GGA-PBEsol run on tin disulfide (#180) finished: average volume per atom = 35 Å³/atom
GGA-PBEsol run on N₃O₄Sc₃Ti₂ (#119) finished: average volume per atom = 11 Å³/atom
PET-OMAD-S (machine-learned potential) run on In4AlAs2Sb3 (R3m) finished: average volume per atom = 31 Å³/atom
GGA-PBE run on PbBi (P4/mmm) finished: average volume per atom = 32 Å³/atom
PET-OMAD-S (machine-learned potential) run on HfZrGe2O8 (P422), -2.4% biaxial strain in the (001) plane finished: average volume per atom = 10 Å³/atom
GGA-PBE run on Ta2Nb2MoC5 (R-3m) finished: average volume per atom = 11 Å³/atom
GFN1-xTB (tight binding) run on Mo₄Se₇Te (#6), +3% biaxial strain in the (001) plane (remark: doubtful: it relaxed to a cell whose proportions differ from the given one's by over 8%) finished: average volume per atom = 21 Å³/atom
r²SCAN run on Ga₃InO₆ (#155) finished: average volume per atom = 10 Å³/atom
GGA-PBEsol run on GeSi₃ (#156) finished: average volume per atom = 21 Å³/atom
r2SCAN+D3(BJ) run on GaS (P63/mmc), started as NiAs type finished: average volume per atom = 18 Å³/atom
rev-vdW-DF2 run on CoPSe₃ (#148) finished: average volume per atom = 20 Å³/atom
PET-OMat-S (machine-learned potential) run on Al₂Ru (#139) finished: average volume per atom = 14 Å³/atom
PBE+D3 run on Cd₂MgTe₃ (#119) finished: average volume per atom = 35 Å³/atom
r2SCAN+D3(BJ) run on demicheleite-(Br) (bismuth sulfobromide), +3.6% uniaxial strain along [010] finished: average volume per atom = 28 Å³/atom; vs experimental value: unstrained BiSBr (Pnma): volume = 26.00 Å³/atom (diffraction)
PET-MAD-S 1.6 (machine-learned potential) run on SrC2N2Se2 (C2/c), -3.6% uniaxial strain along [001] finished: average volume per atom = 20 Å³/atom
PET-OMAD-S (machine-learned potential) run on C₃Ge₄Sn (#156) finished: average volume per atom = 16 Å³/atom
GGA-PBEsol run on Si₄TaZr (#22), +1% uniaxial strain along [001] finished: average volume per atom = 15 Å³/atom
SevenNet-l3i5 (machine-learned potential) run on CoNi₆Pt (#123) finished: average volume per atom = 11 Å³/atom
r²SCAN run on o-B₃Ni₄ finished: average volume per atom = 8 Å³/atom; vs experimental value: volume = 8.36 Å³/atom (diffraction)
SevenNet-0 (machine-learned potential) run on C₈Si₇Ti (#156) finished: average volume per atom = 11 Å³/atom
MACE-MPA-0 (machine-learned potential) run on Ba2SrHfTi2O9 (Cmmm), +2% biaxial strain in the (001) plane finished: average volume per atom = 14 Å³/atom
AM05 run on alpha-Sn (Fd-3m) finished: average volume per atom = 35 Å³/atom; vs experimental value: volume = 34.19 Å³/atom (diffraction)
LDA run on CdSeTeZn (#160) finished: average volume per atom = 28 Å³/atom
LDA run on NbS₆SbSr (#149), -1.5% uniaxial strain along [0001] finished: average volume per atom = 24 Å³/atom
GGA-PBE run on cesium manganese iodide (#194), +1% biaxial strain in the (0001) plane finished: average volume per atom = 43 Å³/atom; vs experimental value: unstrained CsMnI3 (P63/mmc): volume = 40.42 Å³/atom (diffraction)
GGA-PBE run on AgInO (#12) finished: average volume per atom = 20 Å³/atom
r²SCAN run on Ga₆KNa₃ (#107), at 4.5 GPa finished: average volume per atom = 22 Å³/atom
PET-OMat-S (machine-learned potential) run on C₃NNb₄ (#187) finished: average volume per atom = 12 Å³/atom
MACE-MPA-0 (machine-learned potential) run on O₄SiSn (#20) finished: average volume per atom = 18 Å³/atom
GGA-PBE run on MnVZr (#74) finished: average volume per atom = 15 Å³/atom
PET-MAD-S 1.6 (machine-learned potential) run on hcp magnesium finished: average volume per atom = 23 Å³/atom; vs experimental value: volume = 23.24 Å³/atom (diffraction)
PET-OMat-S (machine-learned potential) run on K₂NbO₆Sb (#25), -1% biaxial strain in the (100) plane finished: average volume per atom = 13 Å³/atom